Q: What does DFT-PBE give for ZnMn2O4 (zinc manganite) in I4_1/amd (-1.2% uniaxial strain along [001]) (remark: not the ground state)?
A: The largest spin moment on one atom is 3.827 μB.

As measured, unstrained MnNiO3 (R-3) has an ordered moment of 2.2 μB (for Mn, neutron diffraction).
Task: estimate the PBE+U result for ilmenite-type MnNiO3 (-2.4% biaxial strain in the (11-20) plane).
Answer: largest spin moment on one atom 2.890 μB

Q: What does DFT-PBEsol give for Li4RuIrO6 in C2 (+1.6% biaxial strain in the (010) plane)?
A: The largest spin moment on one atom is 1.290 μB.

Task: estimate the DFT-PBEsol result for spinel cobalt gallate.
Answer: largest spin moment on one atom 2.446 μB

Q: What does DFT-PBE give for Sc4Zr2Ni2In in Immm?
A: The largest spin moment on one atom is 0.000 μB.

Q: What does PBE+U give for Sr5Co2Cr3O14 in P1?
A: The largest spin moment on one atom is 3.110 μB.

Q: What does DFT-PBE give for La2FeAlO6 in R-3?
A: The largest spin moment on one atom is 3.888 μB.

Q: What does DFT-PBE give for YCr2Ni3 in P6/mmm?
A: The largest spin moment on one atom is 2.550 μB.

Task: estimate the DFT-PBEsol result for Li2VF6 in P4_2/mnm.
Answer: largest spin moment on one atom 0.956 μB

Task: estimate the DFT-HSE06 result for NaY2FeO6 in R-3.
Answer: largest spin moment on one atom 2.689 μB

Q: What does DFT-r2SCAN give for SrVAs2 in P2_1/c?
A: The largest spin moment on one atom is 1.367 μB.

Measurements on unstrained MnPS3 (monoclinic layered, antiferromagnetic, C2/m) find an ordered moment of 4.43 μB (for Mn, neutron powder diffraction).
Q: What does DFT-PBE give for MnPS3 in C2/m (+5.4% shear strain between [010] and [100])?
A: The largest spin moment on one atom is 4.124 μB.

Task: estimate the PBEsol+U result for CdFeC2O6 in R-3 (on the lattice of CaCdC2O6).
Answer: largest spin moment on one atom 3.789 μB

Task: estimate the DFT-r2SCAN result for CaCrTaO5 in C2/c.
Answer: largest spin moment on one atom 2.770 μB

Q: What does PBE+U give for GdCuGa4 in Cmcm?
A: The largest spin moment on one atom is 6.920 μB.

Task: estimate the DFT-r2SCAN result for NiHfO3 in R3c (on the lattice of NiTiO3).
Answer: largest spin moment on one atom 1.560 μB

Task: estimate the DFT-PBEsol result for HfWTi2O8 in Pmmm.
Answer: largest spin moment on one atom 0.291 μB

Task: estimate the DFT-r2SCAN result for Sr2InCrO5 in Ima2.
Answer: largest spin moment on one atom 2.800 μB

Task: estimate the PBE+U result for LiNi3AlO5 in C2/m.
Answer: largest spin moment on one atom 1.770 μB

Q: What does PBE+U give for Li4Ag2CoO4 in P42/nmc?
A: The largest spin moment on one atom is 2.660 μB.

Task: estimate the PBE+U result for Li2V3GaO8 in P2/c.
Answer: largest spin moment on one atom 1.830 μB

Q: What does PBEsol+U give for zincochromite (zinc chromite) (spins alternating (001) planes)?
A: The largest spin moment on one atom is 2.678 μB.

Q: What does revPBE give for VS2 (vanadium disulfide) in Pa-3 (-1% biaxial strain in the (001) plane)?
A: The largest spin moment on one atom is 1.578 μB.

Task: estimate the PBE+U result for PbFe2SnO6 in R3.
Answer: largest spin moment on one atom 4.119 μB

When BiFeO3 (R3c) at ambient pressure is measured, the ordered moment is 3.75 μB (for Fe).
Q: What does LDA+U give for rhombohedral BFO in R3c (at 5 GPa)?
A: The largest spin moment on one atom is 4.217 μB.

Task: estimate the PBE+U result for Gd3Rh9Sn3Si2 in P-62m.
Answer: largest spin moment on one atom 6.910 μB

Q: What does DFT-HSE06 give for a sheet of CoNiO4 (+1% uniaxial strain along a shortest lattice vector)?
A: The largest spin moment on one atom is 1.022 μB.

Experiment gives unstrained NaMnO2 (P-1) an ordered moment of 2.92 μB (for Mn, neutron powder diffraction).
Task: estimate the DFT-PBEsol result for NaMnO2 (sodium manganese dioxide) in P-1 (-1.2% biaxial strain in the (001) plane).
Answer: largest spin moment on one atom 3.021 μB, energy relative to the unstrained cell 2.486 meV/atom and mean in-plane stress, positive in tension -3.010 GPa

In the lab, NaFeO2 (β, Pna21) shows an ordered moment of 4.2 μB (for Fe, 290 K).
Q: What does PBE+U give for NaFeO2 (sodium ferrite) in P4_12_12?
A: The largest spin moment on one atom is 4.130 μB.

Task: estimate the DFT-PBE result for Mn2ZrTiO6 in R3 (+0.75% biaxial strain in the (0001) plane).
Answer: largest spin moment on one atom 4.699 μB

Q: What does PBE+U give for La4AgNiO8 in Cmmm?
A: The largest spin moment on one atom is 1.610 μB.

Q: What does HSE03 give for a nanosheet of VHfS2Se2?
A: The largest spin moment on one atom is 1.587 μB.